Simulation summary

## double perovskite La2MgMnO6, temperature: 300, grain: 20
r2SCAN+U results
4-phonon to total scattering rate ratio τ_4ph⁻¹/τ_tot⁻¹ for heat-carrying modes (phonon BTE, r2SCAN+U, 300 K): 9.3 %
phonon mean free path at 50% cumulative lattice thermal conductivity at 300 K (BTE, r2SCAN+U): 22.2 nm

## gamma-In2Se3 in P61
AMSET without the carriers' screening of phonons (r2SCAN's bands fitted to HSE06's, with spin-orbit coupling) results
hole mobility at 600 K (AMSET): 2 cm²/(V s)
AMSET power factor S²σ at optimal hole doping at 600 K: 3.1 μW/(cm K²)
thermoelectric power from AMSET for 10¹⁹ holes/cm³ at 600 K: 459 μV K⁻¹
dimensionless figure of merit at 600 K, optimized over hole concentration, for an assumed phonon thermal conductivity: 0.17
AMSET hole mobility along the second-best axis at 600 K: 3 cm²/(V s)
polar optical phonon scattering rate of holes in the pure crystal at 600 K: 283.1 per ps

## rhombohedral Fe7Co(11-26) slab in R-3m
DFT (r2SCAN) results
vacuum work function: 4.0 eV

## orthorhombic SrCaGe in Pnma
hybrid DFT (HSE06) results
atomic volume: 31 Å^3/atom
measured: volume = 30.77 Å³/atom (diffraction)

## monoclinic BaLaF5(010) slab in C2/c
DFT (r2SCAN) results
surface energy: 0.4 J/m2

## orthorhombic ScGaO3 in Pnma
DD-r2SCANH with spin-orbit coupling results
calculated bandgap: 7.2 eV

## tetragonal GaTi8N4 in I4/m
DFT (r2SCAN) results
crystal density: 5.20 g/cc
E_compound − E_competing phases: 49 meV per atom
cohesion energy: 5.96 eV per atom
D(EF): 0.51 per eV per atom

## tetragonal Nb4SiSb2 in I4/mcm
r2SCAN+rVV10 results
signed spin polarisation of the current (majority +, minority −): 0.00 %
vF (rms): 3.41 10⁵ m/s
min. plasma freq. over all directions: 2.69 eV
resistivity–mean free path product: 18.9 10⁻¹⁶ Ω m²
ρλ along the best axis: 14.3 10⁻¹⁶ Ω m²
resistivity–mean free path product along the least favorable axis: 22.6 10⁻¹⁶ Ω m²

## orthorhombic SrIrGa4 in Pmma
DFT (r2SCAN) results
vF (rms): 6.22 10⁵ m/s
plasma frequency along the a axis: 3.67 eV
b-axis plasma frequency: 4.50 eV
plasma frequency ωp along c: 3.09 eV

## monoclinic Zr2Cu7 in C2/m
DFT (r2SCAN) results
crystal density: 8.42 g/cc
E_compound − E_competing phases: 6 meV per atom
cohesion energy: 4.46 eV per atom
D(EF): 0.64 per eV per atom

## Ba2TeI2 in P-3m1
r2SCAN+rVV10 results
bulk modulus B: 16 GPa

## tetragonal HoAgTe2 in P-42_1m
HSEsol results
low-frequency dielectric constant: 17

## tetragonal MnNi5As(001) slab in P4/mmm
DFT (r2SCAN) results
vacuum work function: 5.1 eV

## cadmium thiogallate (CdGa2S4)
DFT (r2SCAN) results
remark: without LO-TO splitting
highest phonon wavenumber at q = 0 (without LO–TO splitting): 362 cm^-1
measured: highest zone-centre phonon = 367 cm⁻¹ (infrared reflectivity)

## BaLaCuTe3 in Pnma
Boltzmann equation in r2SCAN+rVV10 results
off-diagonal fraction κOD/κL at 300 K (BTE, r2SCAN): 15.21 %
anisotropy factor κ_lat(max)/κ_lat(min) at T = 300 K from the BTE with the r2SCAN meta-GGA: 2.32
r2SCAN BTE phonon thermal conductivity κph in the direction of poorest heat conduction at 300 K: 0.76 W/(m·K)
mean relative phonon linewidth at 300 K (BTE, r2SCAN): 3.08 %
average lattice thermal conductivity at 300 K from the Boltzmann transport equation with r2SCAN: 1.16 W/(m·K)

## Ca5Al2As6 in Pbam
r2SCAN+rVV10 results
atomic volume: 24 Å^3/atom

## monoclinic Ag2HgGeSe2S2 in C2
r2SCAN+rVV10 results
atomic volume: 24 Å^3/atom

## rhombohedral La4Te3S in R-3m
r2SCAN+rVV10 results
bulk modulus B: 65 GPa

## monoclinic Cd2SbAs2I(110) slab in C2/c
r2SCAN+rVV10 results
surface energy: 0.4 J/m2

## monoclinic Nb2NiSi2(20-1) slab in C2/m, NSP calculation
DFT (r2SCAN) results
vacuum work function: 4.5 eV

## monoclinic Na4P2S6 (sodium hexathiohypodiphosphate) in C2/m
hybrid DFT (HSE06) results
magnetic moment per atom: 0.0 Bohr magnetons per atom

## monoclinic Sc5Se6 in C2/m
DFT (r2SCAN) results
modulus of rigidity (G): 48 GPa
Young's modulus E: 118 GPa

## tetragonal AgCu2SbS4 in I-42m, temperature: 300
hybrid DFT (HSE06) results
lattice thermal conductivity (LTC) along the highest-LTC direction, HSE06-BTE, 300 K: 1.81 W/(m·K)
Tr(κL)/3 of the isotope-pure crystal at 300 K from the phonon Boltzmann equation with HSE06: 1.79 W/(m·K)
fractional four-phonon scattering rate Γ4/Γ_tot of heat-carrying phonons at 300 K from the HSE06 Boltzmann transport equation (BTE): 29.0 %
cutoff MFP giving half of the total lattice thermal conductivity at 300 K by the BTE with the HSE06 hybrid functional: 48.9 nm
lattice contribution to the a-axis thermal conductivity at 300 K (HSE06 + BTE): 1.81 W/(m·K)
lattice thermal conductivity κb at 300 K from HSE06 BTE calculations: 1.81 W/(m·K)

## hexagonal ScAlO3 (scandium aluminate) in P6_3cm, temperature: 900, carriers: electrons, doping: 19
DFT (r2SCAN) results
AMSET-calculated n-type mobility at 900 K along the axis with the second-highest mobility: 0.0 cm²/(V s)
polar optical phonon (POP) fraction of intrinsic electron scattering at 900 K: 96 %
intrinsic electron–polar-phonon scattering rate at 900 K: 757.2 per ps
AMSET carrier mobility at an n-type doping level of 10¹⁹ cm⁻³ and T = 900 K: 0.0 cm²/(V s)
AMSET n-type conductivity at 900 K for n = 10¹⁹ cm⁻³: 0.00 S/cm
(S²σ)_max along the best-performing axis (n-type, T = 900 K, AMSET): 2.0 μW/(cm K²)